First-principles data

- ordered In0.5Ga0.5AlO3 in R3, no. 146, neutral antisite gallium on the aluminum sublattice (site 2 of 2), 40-atom supercell: HSE06@PBE calculated largest energy gap near the Fermi level 4.529 eV, calculated energy separation between the highest filled and lowest empty states 4.529 eV
- ordered Mg0.25Zn0.75O in R-3m, no. 166: PBE calculated largest energy gap near the Fermi level 1.428 eV, calculated energy separation between the highest filled and lowest empty states 1.428 eV; vs experiment: Mg0.25Zn0.75O (alloy, wurtzite, P63mc): band gap = 3.8 eV (film, 300 K, optical absorption)